PBEsol run on vanadium disilicide in Fm-3m, no. 225 finished: formation energy = 0.19 eV per atom; vs experiment: VSi2 (P6222): formation enthalpy -30 kcal/mol, or -0.434 eV/atom (298 K)
HSE06+D3 run on Hf2ZrTiS8 in Pm finished: computed band gap = 1.40 eV
HSE06 run on Rb3K2AgBiSb in R3m, no. 160 finished: computed band gap = 0.95 eV
WC run on SrCaZrPbO6 in R3 (remark: doubtful: it includes the strain energy of another functional's geometry) finished: energy of mixing from Ca2ZrPbO6 and Sr2ZrPbO6 in the R3 structure = 9.257 meV/atom
optPBE-vdW run on Mg6Ga2N in Fm-3m, no. 225 finished: density of states within about 0.4 eV of the Fermi level = 0.396 states/eV per atom, highest zone-centre vibration of the computed cell = 465.5 cm⁻¹
HSE06 run on Zr2PdAl3 in R-3m, no. 166 (remark: without LO-TO splitting) finished: highest zone-center phonon = 450 cm⁻¹
GAM run on SrNi2Ge in P6_3/mmc, no. 194 finished: volume = 19.8 Å³ per atom
vdW-DF-cx run on HfTeH2 in R3m, no. 160 finished: lowest optical phonon at the zone centre (negative if imaginary) = 134.7 cm⁻¹
BEEF-vdW run on Nb2MoZn in P4/mmm, no. 123, -2.25% strain along the [110] axis, no transverse cell relaxation (remark: without LO-TO splitting) finished: highest zone-center phonon = 252 cm⁻¹
LDA run on rhombohedral LaFeO3 in R-3c finished: density of states within about 0.2 eV of the Fermi level = 0.714 states/eV per atom, spin polarisation near the Fermi level = -64.37 %, largest spin moment on one atom = 2.768 μB; vs experiment: LaFeO3 (Pnma): ordered moment 4.6 μB (for Fe)
PET-OMat-S (machine-learned potential) run on LaHfGe in P4/nmm finished: bulk modulus = 57 GPa
LDA run on CsScSeTe in R3m finished: electron effective mass = 0.55 electron masses
PBEsol run on Ba2Bi2O2Te3 in C2/m, no. 12 (remark: without LO-TO splitting) finished: highest zone-center phonon = 481 cm⁻¹
PBEsol run on Mg2ZnP2 in P3m1, no. 156 finished: lowest optical phonon at the zone centre (negative if imaginary) = 124.1 cm⁻¹, lattice thermal conductivity across the c axis at 300 K = 2.456 W/(m K), mean lattice thermal conductivity at 300 K with a single isotope of each element = 2.147 W/(m K)
HSE06 run on HfNi2Si2 in I4/mmm, at 10 GPa (remark: without LO-TO splitting) finished: highest zone-center phonon = 548 cm⁻¹
r2SCAN run on Sr4ZrPb3O12 in P-1 finished: highest zone-centre vibration of the computed cell = 690.8 cm⁻¹, energy of mixing from SrZrO3 and SrPbO3 in the Pnma structure = 1.323 meV/atom
DD-r2SCANH run on CaNiF6 in R-3, no. 148 finished: computed smallest direct gap = 6.764 eV
r2SCAN+D3(BJ) run on Al4GeO8 in C2/m, +2% uniaxial strain along [100], other dimensions held finished: computed band gap = 4.67 eV
HSE06 run on Ti2AgPdGa2 in P-6m2, no. 187, at 12 GPa finished: density of states within about 0.2 eV of the Fermi level = 0.448 states/eV per atom
HSE06 run on HfTiNbSn in P4mm, no. 99 finished: computed band gap = 0.00 eV
r2SCAN+D3(BJ) run on MgInAlO4 in Imma, no. 74 finished: static dielectric constant = 9.1
r2SCAN+rVV10 run on Cd2Mg3STe4 in R3m, no. 160 finished: computed band gap = 1.14 eV
SevenNet-0 (machine-learned potential) run on Ge7C in Cm, no. 8 (remark: doubtful: it relaxed to a cell whose proportions differ from the given one's by over 8%) finished: formation energy = 0.26 eV per atom
MEAM (force field) run on CoCu5 in P4/mmm, no. 123, under uniaxial strain of +1.5% in the [001] direction (remark: without LO-TO splitting) finished: highest zone-center phonon = 218 cm⁻¹
PBEsol run on SrRhAl4Si2 in P4/mmm, no. 123 finished: volume = 18.1 Å³ per atom
MS-B86bl run on Ca2RhPt3 in R-3m, no. 166, sheared by +6.75% between the [1-100] and [0001] axes finished: density of states within about 0.2 eV of the Fermi level = 0.431 states/eV per atom, energy relative to the unstrained cell = 18.30 meV/atom, shear stress = 4.722 GPa
r2SCAN run on silver indium diselenide in R-3m, no. 166, under uniaxial strain of +0.75% in the [1-100] direction finished: volume = 22.6 Å³ per atom; vs experiment: unstrained AgInSe2 (I-42d): volume 27.00 Å³/atom (diffraction)
PBEsol run on Zn4SnSiO8 in F-43m, no. 216 finished: shear modulus (Hill average) = 47.37 GPa, Young's modulus (Hill average) = 130.4 GPa, elastic constant C11 = 215.1 GPa, elastic constant C12 = 156.0 GPa, elastic constant C44 = 64.94 GPa
MS2 run on silver aluminum disulfide in P3m1, no. 156 (remark: doubtful: it includes the strain energy of another functional's geometry) finished: energy relative to the I-42d structure = 45.76 meV/atom
r2SCAN run on PdPt3S4 in Fmmm, no. 69 finished: volume = 18.7 Å³ per atom
r2SCAN run on AgHg2GaSe2S2 in Cm, on the lattice of AgHg2InSe2S2 (remark: without LO-TO splitting) finished: highest zone-center phonon = 318 cm⁻¹
rSCAN run on TiGeO4 in Cmmm finished: formation energy = -2.60 eV per atom